Simulation summary

Crystal  Space group  System  Method  Remark  Result  observed
HfTi2PdNi3As4  Pm  -  PBEsol  -  softest optical mode frequency at q = 0 (negative if unstable) 94.08 1/cm  -
Hf5ZrC2P2  Amm2  under biaxial strain of +3% in the (100) plane, other dimensions fixed  r2SCAN  -  N(E) within ~0.2 eV of E_F 0.368 states/eV per atom; total energy per atom referenced to zero strain 34.11 meV atom⁻¹; direction-averaged in-plane stress σ_ip (positive for tension) 10.59 GPa  -
PbCd4S3Se2  I4mm  -  WC  doubtful: it includes the strain energy of another functional's geometry  heat of formation -0.53 eV per atom  -
Ir3Si2  P-3m1  -  HSE06  doubtful: it includes the strain energy of another functional's geometry  heat of formation -0.82 eV per atom  -
C24H10F24N10Rh2  P-1  P = 0.5 GPa  rVV10  doubtful  cell length b 9.135 Å  C24H10F24N10Rh2 (P-1): a = 9.359, b = 9.434, c = 10.913 Å (100 K, X-ray diffraction, on the paper's own axes)
Mg5Ag6Al  Immm  on the lattice of Mg5Ag6In  PBEsol  -  N(E) within ~0.4 eV of E_F 0.273 states/eV per atom; G_Hill 27.85 GPa; VRH Young's modulus 73.31 GPa; isotropic Poisson ratio (VRH) 0.316; polycrystalline P-wave velocity 4.101 km s⁻¹; isotropic aggregate V_S 2.126 km s⁻¹  -
gallium(III) oxide  Pbca  -  PET-OMat-S (machine-learned potential)  -  mean atomic volume 10.0 A^3/atom  Ga2O3 (C2/m): volume = 10.44 Å³/atom (273 K, diffraction)
GeSe2  P41212  +4.5% shear strain between [100] and [001]  PBEsol  -  hole effective mass m_h* harmonically averaged over directions 0.671 m_e; median optical excitation energy 3.854 eV; total energy per atom referenced to zero strain 3.884 meV atom⁻¹; shear stress 1.062 GPa  -
MgMn7S4Se4  P3m1  with the lattice vectors of MgZn7S4Se4  HSE06  -  net magnetic moment μ 2.19 μB/atom  -
PtSnMoTe6  P3m1  -  MS-PBEl  doubtful: it includes the strain energy of another functional's geometry  heat of formation -0.12 eV per atom  -
ScVNO  P4/mmm  -  PBEsol+DMFT  -  largest local d moment surviving at long times in the paramagnet 2.760 μ_B; largest instantaneous d-shell magnetic moment 2.889 μ_B  -
ScGaV2O8  P-1  -  PET-OMAD-S (machine-learned potential)  -  G_Hill 57.49 GPa; VRH Young's modulus 149.9 GPa; isotropic Poisson ratio (VRH) 0.303; polycrystalline P-wave velocity 6.579 km s⁻¹; isotropic aggregate V_S 3.494 km s⁻¹; Debye temperature (elastic) 537.4 K  -